Computed values

PBEsol predicts that Al substituting for Ge (next to 3 Co and 6 Ti) in Ti3Co3Ge2Si (P3) (1 in 6) has a lattice parameter along the a axis of 6.025 Å, a lattice constant c of 3.747 Å, an average of the 9 shortest interatomic distances from the doping site of 2.545 Å and a relative change in volume per atom of 0.356 %.

PET-OMat-S+D3(BJ) (machine-learned potential) gives potassium tin lead iodide (K8SnPbI12) (P2/m) a G_H of 6.63 GPa, a Hill-averaged Young's modulus of 17.04 GPa, a Γ-point frequency of the computational cell's topmost phonon branch of 140.9 cm⁻¹, an alloy formation enthalpy from the Pbam parent compounds K4PbI6 and K4SnI6 of 0.030 meV/atom, a polycrystalline Poisson's ratio ν (Hill average) of 0.286 and a polycrystalline longitudinal sound velocity of 2.336 km s⁻¹.

PBEsol gives a neutral missing N atom (v(N)) (next to 2 Ge and 1 Si) in ordered Si1.5Ge1.5N4 (R3) (calculated in a cell of 28 atoms) (remark: doubtful: the moment doesn't fit the electron count, so bands are partly filled on this k-mesh) a total spin moment m_s of the cell of 0.854 Bohr magnetons and a maximum local spin moment of 0.156 Bohr magnetons.

MACE-MPA-0 (machine-learned potential) gives neutral Li at an interstitial site (Li(i)) in corundum-type gallium(III) oxide (40-atom cell, O-rich growth conditions) an energy of formation of -0.89 eV.

LDA predicts that intermetallic AlCu(11-20) surface (P-6m2) (slab thickness = 9.8 Å) has a surface energy of 1.52 J/m2.

PBE0 gives Al on the Zn site (Al(Zn)) in potassium zinc arsenide (K4ZnAs2) (R-3m) (1 in every 4 substituted) a theoretical largest E_g near the Fermi energy of 0.753 eV, a theoretical HOMO-LUMO energy gap ΔE_HL of 0.181 eV, a total spin moment m_s of the cell of 1 Bohr magnetons and a maximum local spin moment of 0.022 Bohr magnetons.

Measurements on ZnPS3 (C2/m) find an optical gap of 3.4 eV. r2SCAN+rVV10 predicts that ZnPS3 (C2/m) has a theoretical energy band gap of 2.58 eV.

Experimentally, ZnSb (Pbca) has a band gap of 0.56 eV. r2SCAN+D3(BJ)-ATM predicts that orthorhombic zinc monoantimonide has a theoretical largest E_g near the Fermi energy of 0.354 eV and a theoretical HOMO-LUMO energy gap ΔE_HL of 0.354 eV.

PBEsol predicts that alpha-germanium monotelluride(11-20) surface (slab thickness = 8.3 Å) has a theoretical E_g (direct) of 0.676 eV.

PBEsol gives rutile germania(100) surface (P4_2/mnm) (slab thickness = 6.6 Å) a surface energy of 1.06 J/m2.

PET-OMat-S (machine-learned potential) predicts that intermetallic Ta2VMn3Sn2 (Amm2) has a G_H of 38.28 GPa, a Hill-averaged Young's modulus of 102.6 GPa, a Γ-point frequency of the computational cell's topmost phonon branch of 237.6 cm⁻¹, an alloy formation enthalpy from the P-6m2 parent compounds V3Mn3Sn2 and Ta3Mn3Sn2 of 13.16 meV/atom, a polycrystalline Poisson's ratio ν (Hill average) of 0.340 and a polycrystalline longitudinal sound velocity of 3.929 km s⁻¹.

vdW-DF-C09 gives a thin (010)-oriented layer of yttrium scandium indium nitride (YScInN3) (with a thickness of about 7 Å, orientation given in the ordered crystal's own axes) an E_vac − E_CBM of 2.70 eV.

revPBE gives intermetallic AuSn2 (Fm-3m) a density of electronic states g(E) within roughly 0.2 eV on either side of the Fermi level of 0.502 states/eV per atom and a ⟨v_F⟩ of 10.05 10⁵ m/s.

PBE predicts that intermetallic PtNiCuZn (Pmm2) has a ΔE_f of -0.19 eV per atom.

PBE+D3(BJ) predicts that a nanosheet of 1T-hafnium disulphide (3 layers thick) has a cleavage energy E_cl of 0.41 J/m2.

r2SCAN+rVV10 predicts that ordered Ga0.4Al0.6Sb(100) surface (C2) (slab thickness = 9.7 Å) has a theoretical energy band gap of 0.56 eV.

Measurements on Ta2O5 (phase not stated) find an electron affinity of 3.3 eV. LDA gives the (001) surface of Ta2O5 (C2/m) (13.8 Å film) an E_vac − E_CBM of 4.67 eV.

PBEsol gives PtCoGeSi(010) surface (Pmc2_1) (slab thickness = 6.0 Å) a density of electronic states g(E) within roughly 0.2 eV on either side of the Fermi level of 0.546 states/eV per atom.

Experiment gives SiO2 (P3221) a = 4.914, c = 5.406 Å (diffraction). PBEsol predicts that alpha-quartz SiO2 (P3221) has a lattice parameter along the a axis of 4.958 Å and a lattice constant c of 5.453 Å.

PBE gives intermetallic RuIrCo (P3m1) a density of electronic states g(E) within roughly 0.2 eV on either side of the Fermi level of 1.192 states/eV per atom, a ⟨v_F⟩ of 4.151 10⁵ m/s, a spin polarization around the Fermi energy of -7.04 % and a maximum local spin moment of 1.244 Bohr magnetons.

Experimentally, Mg0.5Zn0.5O (alloy) has a band gap of 4.5 eV (film). HSE06 predicts that ordered Mg0.5Zn0.5O (P-6m2) has a theoretical largest E_g near the Fermi energy of 2.958 eV and a theoretical HOMO-LUMO energy gap ΔE_HL of 2.958 eV.

LAK predicts that AlTi4CN2 (P3m1) has a ΔE_f of -1.31 eV per atom.

PBEsol gives the (0001) surface of 4H-Au (P63/mmc) (7.2 Å film) a mean nearest-neighbour distance of 2.866 Å, a vertical distance between the film's topmost and bottommost nuclei of 4.776 Å and a minimum distance between any two atoms of 2.866 Å.

Measurements on undoped Ga0.5In0.5As (alloy, F-43m) find a band gap of 0.81 eV. MS2 predicts that a neutral As-on-Ga antisite in CuPt-ordered InGaAs2 (R3m) (28-atom cell) has a theoretical largest E_g near the Fermi energy of 0.585 eV and a theoretical HOMO-LUMO energy gap ΔE_HL of 0.585 eV.